Experiment gives AlP (F-43m) a Debye temperature of 687 K (300 K).
Task: estimate the PET-OMAD-S (machine-learned potential) result for NiAs-type AlP [P63/mmc].
Answer: elastic Debye temperature 478.8 K

As measured, SrTl (Pm-3m) has a = 4.032 Å (CsCl type (B2), X-ray diffraction).
Task: estimate the r2SCAN result for SrTl [Pm3̄m, cubic].
Answer: lattice constant a 4.069 Å

Task: estimate the PBEsol result for Ga₂InP₃ [P3m1, trigonal] (+1% (0001) biaxial strain).
Answer: mean electron mass 0.08 m_e

Q: What does r2SCAN give for zirconium(III) nitride [P6₃/mmc, hexagonal] (+1.5% (0001) biaxial strain) (remark: doubtful)?
A: The mean Fermi velocity is 4.588 10⁵ m/s.

Q: What does PBE give for ordered PbS₀.₅Se₀.₅ [Amm2, orthorhombic]?
A: The mean electron mass is 0.16 m_e.

Task: estimate the PBE result for Hf₂O₆Zr [P3̄m1, trigonal] (in the Hf₂TiO₆ lattice).
Answer: hole mass (harmonic mean over directions) 0.707 m_e

Q: What does LDA give for hexagonal ReB2 [P63/mmc]?
A: The density of states within about 0.2 eV of the Fermi level is 0.214 states/eV per atom.

Q: What does PET-OMat-S (machine-learned potential) give for Ta₃W [P4/mmm, tetragonal]?
A: The bulk modulus is 207 GPa.

Task: estimate the PBE result for Ca₄NbScSe₈ [C2/m, monoclinic] (in the Sr₄ScNbSe₈ lattice).
Answer: mean distance to the nearest neighbour 2.741 Å and mean distance from the Ca site to its first shell of neighbours 3.350 Å

Q: What does PET-OMat-S (machine-learned potential) give for In2GaAs3 [P3m1]?
A: The bulk modulus is 51 GPa.

Q: What does PBE give for AgFeMnO₄ [Imma, orthorhombic] (remark: not the ground state)?
A: The volume is 11.7 Å³/atom.

Q: What does PBE+U give for Co₃Na₇O₁₂V₂ [C2, monoclinic]?
A: The volume is 11.0 Å³/atom.

Q: What does PBEsol give for AgIn [P2/m, monoclinic]?
A: The density of states within about 0.4 eV of the Fermi level is 0.326 states/eV per atom.

Task: estimate the PBEsol result for BaO₆PbZr₂ [Cm, monoclinic].
Answer: energy of formation -2.95 eV/atom

Task: estimate the CHGNet 0.3.0 (machine-learned potential) result for ordered Ta₁.₅Nb₀.₅O₅ [Amm2, orthorhombic] ([100] axis strained uniaxially by +0.5%).
Answer: energy relative to the unstrained cell 0.195 meV/atom and uniaxial stress, positive in tension 0.672 GPa

In the lab, CoB (Pnma) shows a = 5.25, b = 3.042, c = 3.956 Å (powder X-ray diffraction, on the paper's own axes). In the lab, unstrained CoB (orthorhombic, Pnma) shows a density of 7.25 g/cm³.
Task: estimate the PBEsol result for cobalt monoboride [Pnma, orthorhombic] ([100] axis strained uniaxially by -1%).
Answer: lattice constant a 5.027 Å, lattice constant b 3.060 Å, lattice constant c 3.895 Å, density 7.732 g/cm³, mean distance to the nearest neighbour 1.952 Å and shortest distance from Co to its first shell of neighbours 2.052 Å